{"formula": "TlMn₂V", "sg": "#225", "case": "using the VMn₂Al cell parameters", "xc": "MACE-MPA-0 (machine-learned potential)", "G_H [GPa]": 102.5, "VRH Young's modulus [GPa]": 277.9, "stiffness matrix element C11 [GPa]": 431.1, "stiffness matrix element C12 [GPa]": 264.5, "stiffness matrix element C44 [GPa]": 117.8, "Poisson's ratio (Voigt–Reuss–Hill average)": 0.355}
{"formula": "cubic SrTiO3", "sg": "Pm-3m", "xc": "PBE", "G_H [GPa]": 108.7, "VRH Young's modulus [GPa]": 268.7, "stiffness matrix element C11 [GPa]": 312.8, "stiffness matrix element C12 [GPa]": 97.77, "stiffness matrix element C44 [GPa]": 109.5, "experimental value": "shear modulus 116.8 GPa, Young's modulus 285 GPa, C11 317.6 GPa (cubic perovskite, single crystal, 295 K), C12 102 GPa (cubic, single crystal, 298 K), C44 123.6 GPa (cubic, single crystal)"}
{"formula": "HgLiP", "sg": "#216", "xc": "PBE", "remark": "doubtful", "G_H [GPa]": 30.47, "VRH Young's modulus [GPa]": 76.56, "stiffness matrix element C11 [GPa]": 85.08, "stiffness matrix element C12 [GPa]": 35.97, "stiffness matrix element C44 [GPa]": 35.20, "Poisson's ratio (Voigt–Reuss–Hill average)": 0.256}
{"formula": "Ti₂LaSbO₆", "sg": "#8", "xc": "SevenNet-l3i5 (machine-learned potential)", "G_H [GPa]": 47.27, "VRH Young's modulus [GPa]": 118.8, "Poisson's ratio (Voigt–Reuss–Hill average)": 0.256, "longitudinal sound velocity v_l (polycrystalline) [km s⁻¹]": 4.989, "transverse sound velocity v_t of the polycrystalline aggregate [km s⁻¹]": 2.857, "θ_D from elastic constants [K]": 402.2}
{"formula": "Ag₈LuCsSb₄", "sg": "#12", "xc": "PET-OMAD-S (machine-learned potential)", "G_H [GPa]": 15.57, "VRH Young's modulus [GPa]": 42.67}
{"formula": "cubic HfO₂", "sg": "#225", "xc": "PBE", "G_H [GPa]": 121.5, "VRH Young's modulus [GPa]": 314.4, "stiffness matrix element C11 [GPa]": 585.5, "stiffness matrix element C12 [GPa]": 89.35, "stiffness matrix element C44 [GPa]": 71.98, "experimental value": "HfO2 (P21/c): shear modulus 109.2 GPa (powder, sonic resonance at room temperature); HfO2 (monoclinic, P21/c): Young's modulus 246 GPa (ceramic, 298 K)"}
{"formula": "Cd4Hg2S3Se3", "sg": "P3m1", "xc": "Stillinger-Weber (force field)", "G_H [GPa]": 30.50, "VRH Young's modulus [GPa]": 77.86, "stiffness matrix element C11 [GPa]": 101.0, "stiffness matrix element C12 [GPa]": 38.38, "stiffness matrix element C13 [GPa]": 34.49, "stiffness matrix element C33 [GPa]": 105.2}
{"formula": "Ru₃VNb₂Si₃", "sg": "#38", "xc": "SevenNet-0 (machine-learned potential)", "G_H [GPa]": 43.62, "VRH Young's modulus [GPa]": 122.5}
{"formula": "ZnIr₄Zr", "sg": "#216", "xc": "SevenNet-l3i5 (machine-learned potential)", "G_H [GPa]": 49.78, "VRH Young's modulus [GPa]": 140.0, "stiffness matrix element C11 [GPa]": 278.7, "stiffness matrix element C12 [GPa]": 232.8, "stiffness matrix element C44 [GPa]": 83.11}
{"formula": "Mg₅PbS₃Se₃", "sg": "#8", "xc": "PET-MAD-S 1.6+D3(BJ) (machine-learned potential)", "G_H [GPa]": 11.28, "VRH Young's modulus [GPa]": 31.38, "Poisson's ratio (Voigt–Reuss–Hill average)": 0.391, "longitudinal sound velocity v_l (polycrystalline) [km s⁻¹]": 4.204, "transverse sound velocity v_t of the polycrystalline aggregate [km s⁻¹]": 1.781, "θ_D from elastic constants [K]": 203.0}
{"formula": "hexagonal diamond (C)", "xc": "GFN1-xTB (tight binding)", "G_H [GPa]": 513.4, "VRH Young's modulus [GPa]": 1164, "stiffness matrix element C11 [GPa]": 1258, "stiffness matrix element C12 [GPa]": 215.1, "stiffness matrix element C13 [GPa]": 94.79, "stiffness matrix element C33 [GPa]": 1437, "experimental value": "C (diamond, Fd-3m): shear modulus 533 GPa (polycrystal, 298 K), Young's modulus 1000 GPa (type IIa)"}
{"formula": "Al₁₁Cd", "sg": "#38", "xc": "PET-OMat-S (machine-learned potential)", "G_H [GPa]": 16.55, "VRH Young's modulus [GPa]": 46.00}
{"formula": "MoTa₂CN₂", "sg": "#38", "xc": "PET-MAD-S 1.6 (machine-learned potential)", "G_H [GPa]": 166.9, "VRH Young's modulus [GPa]": 420.9}
{"formula": "B2 AlCo", "sg": "#221", "xc": "EAM (force field)", "G_H [GPa]": 106.6, "VRH Young's modulus [GPa]": 260.8, "stiffness matrix element C11 [GPa]": 261.7, "stiffness matrix element C12 [GPa]": 104.6, "stiffness matrix element C44 [GPa]": 130.8, "experimental value": "Young's modulus 294 GPa (B2)"}
{"formula": "h-WO₃", "sg": "#191", "xc": "r2SCAN", "G_H [GPa]": 121.3, "VRH Young's modulus [GPa]": 301.2, "Poisson's ratio (Voigt–Reuss–Hill average)": 0.241, "longitudinal sound velocity v_l (polycrystalline) [km s⁻¹]": 7.462, "transverse sound velocity v_t of the polycrystalline aggregate [km s⁻¹]": 4.358}
{"formula": "PtCoGeSi", "sg": "#6", "xc": "PET-OMat-S (machine-learned potential)", "G_H [GPa]": 70.35, "VRH Young's modulus [GPa]": 184.6}